First-principles data

When ScCuFe2S4 (P4/mmm) is calculated with PBE, the cell volume per atom is 16.1 A^3/atom. When HfZrSn2O8 (I-4) is calculated with PBEsol, the cell volume per atom is 11.3 A^3/atom. We ran PET-MAD-S 1.6 (machine-learned potential) on tetragonal SrH₂ (P4₂/mnm) and found that its cell volume per atom is 19.9 A^3/atom. Experimentally, SrH2 (Pnma) has a volume of 14.93 Å³/atom (293 K, diffraction). We ran PBEsol on rhombohedral PtPb₄O₆ (R3̄c) and found that its cell volume per atom is 16.2 A^3/atom. When tetragonal Ta₂LaNaO₆ (P4/mmm) is calculated with PBEsol, the cell volume per atom is 12.8 A^3/atom. When orthorhombic SnTi₂O₆ (C222) is calculated with SevenNet-0 (machine-learned potential), the cell volume per atom is 21.4 A^3/atom. We ran PBEsol on tetragonal ZnMg₂O₃ (I4/mmm) (-1.6% [100] uniaxial strain) and found that its cell volume per atom is 9.4 A^3/atom. When monoclinic MoTiS₃ (P2₁/m) (-1.5% isotropic strain within the (001) plane) is calculated with PBEsol, the cell volume per atom is 15.8 A^3/atom. When tetragonal V₄TiHfH₈ (I4̄) (P = 4 GPa) is calculated with PET-OMAD-S (machine-learned potential), the cell volume per atom is 7.4 A^3/atom. We ran PBE on LiAlO2 (I41/amd) and found that its cell volume per atom is 8.1 A^3/atom. Experiment gives LiAlO2 (P41212) a volume of 10.52 Å³/atom (diffraction). When orthorhombic HgCd₂STe₂ (Imm2) (+0.8% [001] uniaxial strain) is calculated with PET-OMAD-S (machine-learned potential), the cell volume per atom is 31.0 A^3/atom. We ran PBEsol on orthorhombic PdCo₂ (Cmcm) (ferromagnetic) and found that its cell volume per atom is 12.1 A^3/atom. We ran EAM (force field) on cubic ZrCu (Pm3̄m) (-0.5% [110] uniaxial strain) and found that its cell volume per atom is 16.7 A^3/atom. We ran PET-MAD-S 1.6 (machine-learned potential) on tetragonal Zr₃HfN₄ (P4/mmm) (-2.4% isotropic strain within the (001) plane) and found that its cell volume per atom is 11.6 A^3/atom. We ran LDA on Al4P3N (Amm2) and found that its cell volume per atom is 17.1 A^3/atom. When cubic In₂O (Pn3̄m) is calculated with MACE-MPA-0 (machine-learned potential), the cell volume per atom is 22.2 A^3/atom.